At the OFR2 level, orthorhombic NbPtSi in Pnma, orthorhombic shows a density of states within about 0.4 eV of the Fermi level of 0.563 states/eV per atom.
According to r2SCAN, the neutral V_{Ni} defect in tetragonal IrCo2Ni in I-4m2, tetragonal (32-atom cell) has a mean outward shift of the defect site's first shell of neighbours of -0.021 Å and a largest shift of a host atom of 0.024 Å.
According to HSE06, a neutral Sn-on-Si antisite (site 2 of 3) in Sn2Si3 in I-4m2 (30-atom cell, Si-rich) (remark: doubtful: it includes the strain energy of another functional's geometry) has a formation energy of -0.4 eV.
According to TASK, monoclinic K2ZnTe2 in C2/c, monoclinic has a calculated widest gap near the Fermi level of 3.236 eV and a calculated gap between filled and empty levels of 3.236 eV. In experiments on K2ZnTe2 (Ibam), the band gap is 3.0 eV (powder, optical).
According to r2SCAN, a neutral Cu vacancy (site 3 of 5) in AgCu8Sn3 in C2 (48-atom cell, from the pure elements) has a formation energy of 0.2 eV.
At the r2SCAN+rVV10 level, the (110) surface plane of monoclinic IrNi3B2 in C2/m, monoclinic (10.1 Å film) shows a density of states within about 0.2 eV of the Fermi level of 0.616 states/eV per atom.
At the r2SCAN+rVV10 level, W substituting for Sb in Li3SbS4 in I-42m (1 in 8) shows a substitution energy of -0.3 eV.
According to LDA, the In_{Ag} defect in triclinic Mg13Ag2 in P-1, triclinic (1 in 6) has a density of states within about 0.4 eV of the Fermi level of 0.363 states/eV per atom.
According to HISS, tetragonal Co4Pt5Ni in P4/mmm, tetragonal has a density of states within about 0.4 eV of the Fermi level of 0.342 states/eV per atom, a spin polarisation near the Fermi level of -39.29 % and a largest spin moment on one atom of 2.468 μB.
According to r2SCAN, the (10-10) surface plane of hexagonal LaPdHg in P-62m, hexagonal (6.7 Å film) has a surface energy of 1.1 J/m².
According to HSE06, S substituting for I (2-fold site) in a sheet of PdTeI2 (25% S) has a calculated widest gap near the Fermi level of 0.719 eV and a calculated gap between filled and empty levels of 0.000 eV.
At the HSE06 level, orthorhombic LaTi7Ni4 in Imm2, orthorhombic (far pair) shows a density of states within about 0.4 eV of the Fermi level of 0.930 states/eV per atom.
According to PBEsol, the C_{N} defect (site 2 of 3) in monoclinic Al4N3P in Pm, monoclinic (1 in 12) has a substitution energy of 3.0 eV.
According to rVV10, a two-dimensional (2D) nanosheet of rhombohedral Sn2Te3 in R-3m, rhombohedral (1 layer) (remark: doubtful) has a cleavage energy of 0.5 J/m².
According to r2SCAN, tetragonal V2Ru4GaSi in P42/mmc, tetragonal has a formation energy of -0.5 eV per atom.
At the PBEsol level, the (10-10) surface plane of hexagonal La2Cu6P3 in P-62m, hexagonal (12.4 Å film) shows a surface energy of 1.0 J/m².